compound; symmetry; case; method; remark; result; experiment
VRuAg2; P4/nmm; -; r²SCAN; -; "a-axis lattice constant 2.945 Å; lattice constant c 14.25 Å"; -
MgHfBi; -; (100) film, about 11 Å thick ({110} on the underlying tetragonal axes); r²SCAN; -; electronic density of states near the Fermi level (within about 0.2 eV) 0.424 states/eV per atom; -
NiAs-type magnesium telluride; -; Ca substituting for Mg (Ca_{Mg}), 1 in 24; GGA-PBEsol; -; substitution energy -1.41 eV; -
tetragonal Al2Ni(100) slab; I4/mmm, #139; 4.0 Å film; HSE03; -; vacuum work function 4.39 eV; -
cubic PuRu; Pm-3m, #221; -; WC; doubtful; "electronic density of states near the Fermi level (within about 0.2 eV) 2.450 states/eV per atom; average v_F 1.682 10⁵ m/s; spin polarization near the Fermi level 78.50 %; maximum atom-resolved spin moment 4.365 μB"; -
monoclinic CsFH; C2/m, #12; Ba substituting for Cs (Ba_{Cs}), 1 in 8; GGA-PBEsol; doubtful; "net spin magnetization integrated over the cell 0.111 μB; maximum atom-resolved spin moment 0.001 μB"; -
tetragonal AlGa6N8Y; P-42m, #111; -; mBEEF; -; "calculated max. energy gap near E_F 2.202 eV; calculated HOMO-LUMO gap 2.202 eV"; -
tetragonal Ni4Ti; I4/m, #87; -; r2SCAN+rVV10; -; electronic density of states near the Fermi level (within about 0.4 eV) 1.192 states/eV per atom; -
triclinic Cu4InPd7; P-1, #2; -; optPBE-vdW; -; electronic density of states near the Fermi level (within about 0.4 eV) 0.585 states/eV per atom; -
monoclinic Cu3O4Ti; P2/m, #10; neutral Cu monovacancy (V_{Cu}) (site 1 of 3), 32-atom cell; PBEsol+DMFT; -; "maximum PM-phase persistent d-shell moment 0.910 μB; max. d-shell μ_inst 1.157 μB"; -
monoclinic Bi2SSb2Te5; P2/m, #10; free-standing 2D crystal, 1 layer; DFT-LDA; -; E_vac − E_CBM 4.52 eV; -
rhombohedral C2N2Nb3Ti; R3m, #160; Se substituting for C (Se_{C}) (next to 3 Nb and 3 Ti), 1 in 8; DFT-LDA; doubtful: it includes the strain energy of another functional's geometry; substitution energy 2.47 eV; -
ZrAu2; -; (110) film, about 10 Å thick, with Pd for the outermost Au; WC; -; vacuum work function 4.19 eV; -
tetragonal Rh3Sn; I4/mmm, #139; -; GGA-PBEsol; -; cell volume per atom 14.9 Å3/atom; -
monoclinic Ga3Hf3Zn; C2/m, #12; -; PET-OMat-S (machine-learned potential); -; bulk modulus K 117 GPa; -
rhombohedral BrH3S; R3m, #160; -; r2SCAN+D3(BJ); doubtful: it relaxed to a cell whose proportions differ from the given one's by over 8%; cell volume per atom 14.9 Å3/atom; -
TaCo2Al; Fm-3m; -; r2SCAN+rVV10; -; "electronic density of states near the Fermi level (within about 0.4 eV) 0.218 states/eV per atom; spin polarization near the Fermi level 97.47 %; maximum atom-resolved spin moment 1.163 μB"; ordered moment 0.75 μB (for Co)
HfS2Te2Zr; -; Bi substituting for Te (Bi_{Te}) (next to 2 Hf and 1 Zr) in a sheet, 25% Bi; HSE; doubtful; vacuum work function 5.30 eV; -
La4RhGa3; Pmm2; -; HISS; -; electronic density of states near the Fermi level (within about 0.4 eV) 0.691 states/eV per atom; -
hexagonal AuIn3Rh2Y3; P-62m, #189; -; r2SCAN+SOC; -; electronic density of states near the Fermi level (within about 0.4 eV) 0.590 states/eV per atom; -
SrNiAl2; R3m; -; r2SCAN+rVV10; -; "electronic density of states near the Fermi level (within about 0.2 eV) 0.600 states/eV per atom; average v_F 4.370 10⁵ m/s"; -
trigonal AlInPt4Y2; P-3m1, #164; -; GGA-PBEsol; -; lowest zone-center optical phonon frequency (negative if imaginary) 61.40 cm⁻¹; -
MgZn5O6; P-4m2; -; r2SCANh; -; "calculated max. energy gap near E_F 2.366 eV; calculated HOMO-LUMO gap 2.366 eV"; -
trigonal F6InScSn; P3, #143; -; v2-sregTM; -; electron effective mass 0.77 m0; -